Simulation summary

| Compound | Symmetry | System | Method | Remark | Result | measured |
|---|---|---|---|---|---|---|
| rhombohedral Sb2Se3 | - | - | PBE+D3(BJ) | - | lattice constant a 4.024 Å; c 28.05 Å | Sb2Se3 (R-3m): a = 4.02 Å (film, 15 nm, RHEED) |
| InSb | - | (110) film, about 11 Å thick | PBE0@PBE | - | computed minimum direct band gap 1.859 eV | - |
| Ta2TiVSi8 | Cm | - | DFT-PBE | doubtful: it includes the strain energy of another functional's geometry | enthalpy of formation -0.3 eV atom⁻¹ | - |
| LiCu2Sn(10-10) surface | P63/mmc | 7.3 Å film | DFT-PBE | - | E_vac − E_F 4.4 eV | - |
| bcc W(311) surface | - | 3.8 Å film | spline MEAM (force field) | - | surface energy 3.6 J m-2 | W (Im-3m): mean surface energy 2.8 J/m² (crystal-vapor) |
| MgTa2O6 | P42/mnm | (001) surface, 18.4 Å film | MS2 | - | conduction band minimum below the vacuum level 4.8 eV | - |
| Y2Zr2O7 pyrochlore | - | - | DFT-PBE | - | density ρ 5.344 g/cm3; ⟨d_NN⟩ 2.145 Å; lattice constant a 10.55 Å; mean Zr–neighbor distance (6 nearest neighbors) 2.093 Å | - |
| Co2Pd | I4/mmm | (110) surface, 5.6 Å film | DFT-PBE | - | mean density of states in a window of roughly ±0.2 eV centred on E_F 1.107 states/eV per atom; spin polarization ratio near the Fermi energy -73.47 %; highest spin magnetic moment among all atomic sites 2.008 Bohr magnetons | - |
| Bi4Sb2Te9 | - | neutral antimony vacancy in a sheet, 30-atom cell | DFT-r2SCAN | - | z_max − z_min of the atomic positions 7.741 Å | - |
| InGa2SbAs2 | C2 | - | DFT-r2SCAN | - | V/N 27 A^3/atom | - |
| LuNi2B2C(100) surface | I4/mmm | 3.4 Å film | PW91 | - | mean density of states in a window of roughly ±0.2 eV centred on E_F 0.502 states/eV per atom | - |
| In3GaSb3P | Pm | - | MACE-MPA-0 (machine-learned potential) | - | G_VRH 19.48 GPa; aggregate Young's modulus Y (VRH) 51.18 GPa; highest phonon frequency at q = 0 for the cell used in the calculation 285.2 1/cm; mixing energy relative to In3GaSb4 and In3GaP4 in the Amm2 structure 29.61 meV atom⁻¹; isotropic Poisson ratio (VRH) 0.314; empirical Vickers hardness estimate 2.942 GPa | - |
| Si2CGe(11-20) surface | R3m | 3.6 Å film | PBE+D3 | - | conduction band minimum below the vacuum level 4.1 eV | - |
| scheelite-type HfGeO4 | - | niobium-for-hafnium substitution, 1 in 4 | DFT-PBE | - | total spin moment per cell 1 Bohr magnetons; highest spin magnetic moment among all atomic sites 0.528 Bohr magnetons | - |
| NbGa3 | I4/mmm | - | DFT-PBEsol | - | lattice constant a 3.781 Å; c 8.688 Å; density ρ 8.077 g/cm3; ⟨d_NN⟩ 2.674 Å; minimum atomic pair distance r_min 2.674 Å | a = 3.793, c = 8.705 Å (293 K, X-ray diffraction) |
| AlB2-type ZrB2 | - | - | DFT-PBEsol | - | V/N 10 A^3/atom | volume 10.18 Å³/atom (diffraction) |
| 1T-SnS2 | - | 2D form, 3 layers | DFT (LDA) | - | conduction band minimum below the vacuum level 5.5 eV | SnS2 (P-3m1): electron affinity 4.2 eV |
| ScInGa2O6 | P-3m1 | - | SevenNet-l3i5 (machine-learned potential) | - | lowest optical-branch frequency at the BZ center (negative for an imaginary mode) 93.39 1/cm | - |
| Hf2ZrSe5Te | - | 2D form | DFT (LDA) | - | ionisation energy 5.3 eV | - |
| SnSi2CGe2(100) surface | Imm2 | 5.4 Å film | DFT-PBEsol | - | E_vac − E_F 4.7 eV | - |
| WCoSi4 | P4/mmm | neutral native cobalt interstitial, 24-atom cell | WC | - | mean density of states in a window of roughly ±0.4 eV centred on E_F 0.364 states/eV per atom; total spin moment per cell 0.001 Bohr magnetons; highest spin magnetic moment among all atomic sites 0.000 Bohr magnetons | - |
| ReSTe | F-43m | (001) surface, 5.1 Å film | HSE03 | - | computed bandgap 0.0 eV | - |
| CsLiBr2(100) surface | P4/nmm | 10.5 Å film | DFT-PBE | - | ⟨d_NN⟩ 2.791 Å; slab thickness d between the centres of the outermost atoms 8.198 Å; minimum atomic pair distance r_min 2.447 Å | - |
| Ba2ZrSnO6 | Fm-3m | - | DFT-PBE | - | G_VRH 90.28 GPa; aggregate Young's modulus Y (VRH) 222.6 GPa; elastic constant C11 265.6 GPa; elastic constant C12 75.71 GPa; elastic constant C44 87.30 GPa; isotropic Poisson ratio (VRH) 0.233 | - |